First-principles data

crystal, symmetry, measured, functional, average volume per atom [Å3/atom]
tetragonal MnK2Cl5, "I4mm, tetragonal", -, r2SCAN+U, 29.0
HfAuGa, P-6m2, -, GGA-PBE, 18.2
orthorhombic BiAgS2, "Pnma, orthorhombic", BiAgS2 (P-3m1): volume = 22.79 Å³/atom (diffraction), r2SCAN+D4, 24.7
trigonal Zr4GdKS6, "P-3m1, trigonal", -, r²SCAN, 20.1
rhombohedral Cu4Mg4Sm3La13, "R3m, rhombohedral", -, r²SCAN, 31.1
CsNaAs2O6, C2, -, r²SCAN, 19.3
monoclinic VNa3F6, "P21/c, monoclinic", volume = 12.56 Å³/atom (diffraction), GGA-PBE, 13.1
tetragonal ZnSr2O2Br2, "I4/mmm, tetragonal", -, HSEsol, 19.4